- iron thiochromite (FeCr$_2$S$_4$) [Fd-3m]: HSEsol maximum local spin moment 3.220 μ_B; vs experiment: ordered moment 3.69 μB (for Fe, at 4 K, by neutron diffraction, on a powder)
- HfNbC$_2$ [Pmmm], point defect $\mathrm{Ti_{Hf}}$, biaxial ε$_∥$ = +0.8% in (100) ({110} in cubic indices), 1/8 substitution: DFT (PBE) lattice parameter a 3.194 Å, length of lattice vector b 3.253 Å, lattice constant c 4.589 Å, average nearest-neighbor distance at the 6-coordinate dopant site 2.248 Å, volume change per atom -0.569 %
- (010)-oriented CoNiF$_4$ surface [Cmmm], d$_{slab}$ = 6.7 Å: DFT (PBE) (remark: doubtful) surface energy σ 0.4 J/m^2
- ScGe$_2$SbS$_5$ [P3m1]: r2SCAN meta-GGA calculated lowest direct bandgap 0.918 eV